First-principles data

Crystal & Symmetry & System & Functional & Result & experimental value \\
\hline
Mo$_{2}$S$_{3}$Se & C2/m & 2D sheet, 1 layer & PET-MAD-S 1.6+D3(BJ) (machine-learned potential) & cleavage energy E$_{cl}$ 0.44 J/m^2 & - \\
TaNbN & P1 & - & PET-MAD-S 1.6 (machine-learned potential) & formation enthalpy -1.06 eV/atom & - \\
RuSi$_{2}$ & Fm-3m & - & DFT (PBE) & electronic density of states near the Fermi level (within about 0.4 eV) 0.630 states/eV per atom; highest zone-center phonon frequency of the computed cell 286.0 cm^-1 & - \\
β-tin nitride & - & (0001) slab, 8.6 Å film & DFT-LDA & ionization potential 6.04 eV & Sn3N4 (Fd-3m): ionisation energy = 5.9 eV (film) \\